Formula & Space group & Case & Functional & Remark & V/N [Å3/atom] & measured \\
\hline
ordered In0.25Ga0.25Al0.5N & P3m1, no. 156 & ε_[0001] = +3%, uniaxial & DFT-PBE & - & 12.4 & - \\
GeO2 (germania) & C2, no. 5 & - & rigid-ion Morse (force field) & - & 22.4 & GeO2 (P42/mnm): volume 9.21 Å³/atom (diffraction) \\
ordered Si0.125Ge0.875 & P-43m, no. 215 & (111) plane strained biaxially by +0.8% & Tersoff (force field) & - & 22.6 & - \\
Rh2O3(II)-type indium(III) oxide & - & (001) plane strained biaxially by +1.5% & DFT-PBE & - & 13.1 & unstrained In2O3 (R-3c): volume 12.61 Å³/atom (diffraction) \\
SnGe5 & P21 & - & DFT-PBEsol & - & 21.9 & - \\
CdI2-type MgI2 & P-3m1 & +0.8% biaxial strain in the (0001) plane & r2SCAN+D3(BJ) & - & 34.8 & unstrained MgI2 (P-3m1): volume 34.18 Å³/atom (150 K, diffraction) \\
Al1 Bi2 Fe1 O6 & R3, no. 146 & (0001) plane strained biaxially by -1% & DFT-PBEsol & not the ground state & 11.7 & - \\
ordered GaAs0.25Sb0.75 & Cm, no. 8 & - & MACE-MPA-0 (machine-learned potential) & - & 28.3 & - \\
Ga2 S2 Se1 & P-3m1, no. 164 & - & DFT (LDA) & - & 21.5 & - \\
Cu2 Hg1 Se4 Si1 & I-4, no. 82 & - & PET-OMat-S (machine-learned potential) & - & 23.3 & - \\
ordered K0.5Rb0.5Au & Fm-3m, no. 225 & (001) plane strained biaxially by -0.8% & MACE-MPA-0 (machine-learned potential) & - & 34.2 & - \\
Ge1 Ni5 Pd1 Si5 & Pmm2, no. 25 & - & DFT-PBEsol & - & 12.0 & - \\